{"formula": "MnFe11Ir4", "sg": "Pm-3m", "case": "-0.8% biaxial strain in the (001) plane", "xc": "PET-OMat-S (machine-learned potential)", "atomic volume [A^3/atom]": 12.6}
{"formula": "Ag₂Al₂S₂TeSe", "sg": "P1", "case": "P1-ordered, unlike-pair fraction 50%", "xc": "HSE06", "calculated bandgap energy [eV]": 0.49}
{"formula": "Ta₂O₅ (tantalum pentoxide)", "sg": "Cmmm", "case": "+5.4% shear deformation between [001] and [100]", "xc": "DSH", "calculated minimum direct energy gap [eV]": 5.173, "observed": "unstrained Ta2O5 (Amm2): band gap = 4.0 eV (powder, diffuse reflectance)"}
{"formula": "SnVMoS6", "sg": "P3m1", "case": "at 4 GPa", "xc": "WC", "density of states within about 0.2 eV of the Fermi energy [states/eV per atom]": 0.309, "spin polarization near EF [%]": 24.97, "maximum atom-resolved spin moment [Bohr magnetons]": 0.961}